| formula | symmetry | system | theory | remark | result | observed |
|---|---|---|---|---|---|---|
| Li₄Cu₂SbAsS₈ | Cm, No. 8 | - | r2SCAN | - | ρ 3.19 g cm⁻³; energy relative to competing phases 96 meV/atom; E_coh per atom 3.36 eV per atom | - |
| gallium aluminum sulfide (GaAlS₃) | P321, No. 150 | scheme: MBD-FI, parts: layers | HSE06+MBD-FI (on r²SCAN+rVV10's structures) | - | E_exf (HSE06+MBD-FI) 9.2 meV/Å^2 | - |
| Ir8Pt2Be3Ga7 | P4mm | - | r2SCAN | - | volume per atom 13.1 Å³ per atom | - |
| Ti₃WSi₄As₄(001) surface | P4mm, No. 99 | slab: large | RPBE | - | adsorption energy of atomic hydrogen at the GGA-RPBE level -0.19 eV; energy of adsorption of OH (GGA-RPBE) 0.25 eV; E_ads(H) − E_ads(OH) (RPBE) -0.44 eV | - |
| barium strontium copper hydride (BaSrCuH₅) | Ama2, No. 40 | - | HSE06 | - | calculated electronic band gap 2.64 eV | - |
| scandium gold nitride (Sc₂AuN) | Cmcm, No. 63 | NM calculation | r2SCAN | - | volume per atom 15.5 Å³ per atom | - |
| Sc₃TiRh₄BiTe₃(110) surface | P4̄3m, No. 215 | - | r²SCAN+rVV10 | - | surface energy per unit area 1.41 J/m2 | - |
| hafnium tin oxide (Hf₃SnO₈) | Pmmm, No. 47 | (010) slab, another termination | r2SCAN | - | surface energy per unit area 1.35 J/m2 | - |
| lithium zirconium nitride (Li₃Zr₆N₂) | P3̄m1, No. 164 | NM calculation | r2SCAN | - | ρ 4.64 g cm⁻³; E_coh per atom 4.92 eV per atom; Fermi-level density of states 0.747 per eV per atom | - |
| KCo2Ge2 | I4/mmm | - | r2SCAN | - | ρ 5.18 g cm⁻³; energy relative to competing phases 166 meV/atom; E_coh per atom 3.60 eV per atom; Fermi-level density of states 0.61 per eV per atom | - |
| iridium molybdenum oxide (Ir₂Mo₃O₁₂) | R3̄c, No. 167 | - | HSE06 | - | formation energy -1.56 eV per atom | - |
| PbIn16Se7S16 | Cmm2 | - | HSEsol | - | magnetic moment 0.00 μB per atom | - |
| PbSnSeS | Cm, No. 8 | - | vdW-DF3-opt2 | - | ρ 6.77 g cm⁻³; energy relative to competing phases 47 meV/atom | - |
| CaU₂O₂Cl₁₀ | P1̄, No. 2 | - | r²SCAN+rVV10 | - | ρ 3.80 g cm⁻³; energy relative to competing phases 49 meV/atom; E_coh per atom 4.43 eV per atom | - |
| gadolinium actinium scandium oxide (Gd₆AcSc₇O₁₄) | R3̄, No. 148 | - | r2SCAN | - | volume per atom 17.9 Å³ per atom | - |
| LaI₂Br(023) surface | Cmcm, No. 63 | - | r²SCAN+rVV10 | - | surface energy per unit area 0.12 J/m2 | - |
| Sc₄Ag₃Zn₃ intermetallic | P4/mmm, No. 123 | - | r2SCAN | - | volume per atom 18.4 Å³ per atom | - |
| lutetium silver sulfide (LuAgS₂) | R3̄m, No. 166 | - | r2SCAN | - | volume per atom 20.8 Å³ per atom | - |
| Co5Si3 | P63/mcm | - | r2SCAN | - | formation energy -0.31 eV per atom | - |
| manganese tungsten sulfide (MnW₁₇S₃₆) | Amm2, No. 38 | - | r²SCAN+rVV10 | the magnetic order is undecided | magnetic moment 0.02 μB per atom | - |
| SrTeO4 | Pbcn | - | HSE06 | - | calculated electronic band gap 4.32 eV | - |
| sodium lanthanum cobalt oxide (NaLaCo₂O₅) | P2₁/m, No. 11 | - | r²SCAN+U | - | calculated min. direct gap 2.80 eV | - |
| aluminum molybdenum oxide (Al₂MoO₆) | P4₂/mnm, No. 136 | (110) slab | r2SCAN | - | valence band maximum below the vacuum level 7.48 eV | - |
| Ca₈PtGe₁₅O₄₀ | C2, No. 5 | - | r²SCANh | - | bandgap calculated with spin–orbit coupling (SOC) 3.97 eV; ρ 5.37 g cm⁻³; energy relative to competing phases -1 meV/atom | - |
| lead cadmium telluride (Pb₄CdTe₅) | I4/m, No. 87 | - | r²SCAN+rVV10 | - | bulk modulus B 46 GPa | - |
| Ba₄LaAsS₄ | I4/m, No. 87 | - | HSE06+D3 | - | volume per atom 30.7 Å³ per atom | - |
| CoNiAl2 | Fm-3m | - | r2SCAN | - | largest local moment 1.07 μ_B; saturation magnetisation μ_0M_s 0.30 T; absolute value of the spin polarization at EF 43 %; energy gain of the FM state over the most stable alternative spin configuration 42 meV per magnetic atom | - |
| GaVO4 | P3121 | (10-11) surface | r²SCAN+U | - | surface energy per unit area 0.83 J/m2 | - |
| Rh₃CuGa₂ intermetallic | P3̄m1, No. 164 | - | r2SCAN | - | shear modulus of elasticity 87 GPa; Young's modulus 230 GPa | - |
| Ti₂PTe₂ | P3̄m1, No. 164 | - | r²SCAN+rVV10 | - | sliding energy barrier 1.54 meV/Å^2; sliding barrier ΔE_slide (larger value if there are two inequivalent gaps) 1.54 meV/Å^2 | - |
| TiMnAl₂ intermetallic | P4/mmm, No. 123 | - | r2SCAN | - | shear modulus of elasticity 71 GPa; Young's modulus 173 GPa | - |
| magnesium pyroarsenate | P2₁/c, No. 14 | - | r2SCAN | - | volume per atom 11.3 Å³ per atom | Mg2As2O7 (C2/m): volume = 11.77 Å³/atom (diffraction) |